1. TiSn$_2$TaSe$_3$S$_5$ (Pm): rev-vdW-DF2 computed bandgap energy 0.00 eV
2. SrMgSi4 (P6/mmm): HSE computed bandgap energy 0.00 eV
3. Sr2CuO2I (R-3m): sX-LDA computed bandgap energy 3.65 eV
4. potassium nickel palladium sulfide K$_4$NiPdS$_4$ (C2/m), biaxially strained by -3.6% in the (001) plane, cell otherwise fixed: DD-r²SCANH computed bandgap energy 2.71 eV
5. Sc$_2$NiAl$_3$ intermetallic (R-3m): HSE computed bandgap energy 0.00 eV
6. palladium nickel germanide PdNiGe$_2$ (P2$_1$/m), -1.2% axial strain in the [001] direction: HISS computed bandgap energy 0.00 eV
7. palladium lead iodide PdPbI$_6$ (R-3m), (0001) biaxial strain, ε = +1.5%: r²SCAN-L computed bandgap energy 0.00 eV
8. Ru$_7$Ni intermetallic (Pmmm): GGA-PBEsol computed bandgap energy 0.00 eV
9. bismuth telluride Bi$_2$Te$_3$ (P-3m1), (0001) biaxial strain, ε = -2%: mBEEF computed bandgap energy 0.91 eV; vs lab value: unstrained Bi2Te3 (phase not stated): band gap 0.15 eV (approximate value)
10. Hf$_3$ZrCN$_2$ (R3m): r²SCAN computed bandgap energy 0.00 eV
11. Ge$_3$Se$_2$S (Amm2): r²SCAN computed bandgap energy 0.00 eV
12. Fe2Cu4InGa (P4/mmm), on the lattice of Fe2Rh4InGa: MGGAC computed bandgap energy 0.00 eV
13. cesium yttrium thallium telluride CsY$_2$TlTe$_4$ (P-6m2): HSE computed bandgap energy 1.71 eV
14. PdTi intermetallic (Pm-3m), under 16 GPa pressure: BEEF-vdW computed bandgap energy 0.00 eV
15. molybdenum manganese telluride MoMn$_3$Te$_8$ (R-3m): HSE computed bandgap energy 0.00 eV
16. HfSn2SiO8 (Pmm2): mBJ computed bandgap energy 3.76 eV
17. Co$_6$PtNi intermetallic (C2/m), +2.4% [100] uniaxial strain, lateral dimensions fixed: HSE computed bandgap energy 0.00 eV
18. orthorhombic inverse perovskite Sr$_3$SiO, (001) biaxial strain, ε = -1.2%: HSE computed bandgap energy 0.81 eV; vs lab value: unstrained Sr3SiO (Pnma): band gap 0.84 eV (powder, diffuse reflectance)
19. niobium selenide Nb$_5$Se$_4$ (I4/m), shear strain of +0.75% between the [001] and [100] directions: r²SCAN computed bandgap energy 0.00 eV; vs lab value: unstrained Nb5Se4 (I4/m): band gap 0 eV (a metal, no gap)
20. strontium titanium vanadium oxide SrTiV$_2$O$_8$ (P-3m1), (11-20) biaxial strain, ε = +1.2%: HSE computed bandgap energy 3.78 eV
21. C$_2$H$_8$FN$_4$O$_4$P (Cc): rVV10 computed bandgap energy 4.89 eV
22. LaFeGa$_5$ intermetallic (P4/mmm): r²SCAN (remark: not the ground state; doubtful) computed bandgap energy 0.00 eV
23. Mg2Ti2Ir2InAl (P-4m2), +0.5% biaxial strain in the (001) plane: MVS computed bandgap energy 1.06 eV
24. Y$_4$PdAu$_2$Zn intermetallic (R-3m): HISS computed bandgap energy 0.00 eV
25. NbPt$_2$Al$_5$ intermetallic (I4/mmm): GGA-PBEsol computed bandgap energy 0.00 eV
26. In2Te3 (I41md): r²SCAN computed bandgap energy 1.62 eV; vs lab value: In2Te3 (F-43m): band gap 1.0 eV (298 K)
27. MnNi$_6$Zn intermetallic (P-6m2), -1.2% axial strain in the [1-100] direction: GGA-PBEsol computed bandgap energy 0.00 eV
28. MoIr$_7$ intermetallic (P-6m2): HSE12s computed bandgap energy 0.00 eV
29. Ni$_2$Cu$_4$Al intermetallic (R3m), biaxially strained by -2.4% in the (0001) plane, cell otherwise fixed: HSE computed bandgap energy 0.00 eV
30. In$_6$N$_4$PAs (P3m1): vdW-DF-C09 computed bandgap energy 0.00 eV
31. ordered Mg$_{0.6}$Hg$_{0.4}$Se (I-4m2), (001) biaxial strain, ε = -0.75%: DD-r²SCANH computed bandgap energy 1.59 eV
32. rubidium samarium oxide RbSmO$_2$ (R-3m), -1.5% axial strain in the [0001] direction: r²SCAN computed bandgap energy 0.00 eV